GaTeCl, sheet | HSE06@PBE | ionization energy: 7.09 eV
GaSe [P-6m2], sheet, 2 layers | DFT-LDA | ionization energy: 5.67 eV; vs lab value: GaSe (P-6m2): ionisation energy = 5.4 eV (ultraviolet photoemission in ultrahigh vacuum)
zinc blende indium arsenide [F-43m], (110) surface plane, film 8.8 angstroms in thickness | HSE06+D3(BJ) | ionization energy: 5.29 eV; vs lab value: ionisation energy = 5.42 eV ((110) face)
ordered Zn0.75Cd0.25Cl2 [R-3m], nanosheet, 1L | DFT-LDA | ionization energy: 7.93 eV
ordered In0.5Ga0.5P [Pmn21], (100) surface plane, film 10.0 angstroms in thickness | DFT (PBEsol) | ionization energy: 5.25 eV
Sb2SeTe2, nanosheet | TPSS (remark: doubtful) | ionization energy: 5.05 eV
PbO (lead(II) oxide), nanosheet | HSE06@PBE | ionization energy: 5.38 eV
Cd2SnO4 [Pbam], (010) surface, 14.9 Å film | DFT (PBEsol) | ionization energy: 5.93 eV
Ge2TeSe, sheet | DFT-LDA | ionization energy: 4.65 eV
zinc blende gallium phosphide, (110) surface plane, film 15.6 angstroms in thickness | HSE06@PBE | ionization energy: 5.74 eV; vs lab value: ionisation energy = 5.95 eV ((110) face)
zirconium tin sulfide (ZrSnS4) [Imma], (110) surface plane, film 10.3 angstroms in thickness | HSE06@PBE | ionization energy: 6.80 eV
TlVO3 (thallium metavanadate) [Pbcm], (010) surface plane, film 11.0 angstroms in thickness | DFT (PBEsol) | ionization energy: 6.86 eV
ordered InAs0.6Sb0.4 [I-4m2], (100) surface plane, film 8.9 angstroms in thickness | PBE+D4 | ionization energy: 4.61 eV
ordered CdS0.5Se0.5 [R3m], (11-20) surface plane, film 4.3 angstroms in thickness | DFT (PBEsol) | ionization energy: 5.90 eV
barium cadmium arsenide (Ba2CdAs2) [Cmc21], (100) surface plane, film 9.1 angstroms in thickness | PBE+D3 | ionization energy: 3.41 eV
Bi2Te2S, nanosheet | DFT (PBEsol) | ionization energy: 5.52 eV
sodium zinc hafnium oxide (Na2ZnHfO4) [C2/m], (010) surface plane, film 6.3 angstroms in thickness | DFT (PBEsol) | ionization energy: 4.96 eV
ordered SrHf0.5Ti0.5O3 [I4/m], (100) surface plane, film 11.2 angstroms in thickness | DFT (PBEsol) | ionization energy: 6.25 eV
rubidium bismuth oxide (RbBiO2) [C2/c], (001) surface plane, film 7.6 angstroms in thickness | HSE06 hybrid DFT | ionization energy: 5.05 eV
ZrTiO4 [Pmma], (100) surface, 7.8 Å film | r2SCAN0 | ionization energy: 8.35 eV
magnesium scandium aluminum oxide (MgScAlO4) [R3m], (11-20) surface plane, film 8.1 angstroms in thickness | DFT (PBE) | ionization energy: 5.59 eV
Sb2S3 (antimony sulfide) [R-3m], nanosheet, 2-layer | rev-vdW-DF2 | ionization energy: 5.88 eV
t-hafnia, (100) surface plane, film 3.6 angstroms in thickness | PBE+rVV10L | ionization energy: 6.18 eV
ordered Mo0.75W0.25PBr, nanosheet | DFT (PBEsol) (remark: doubtful) | ionization energy: 3.45 eV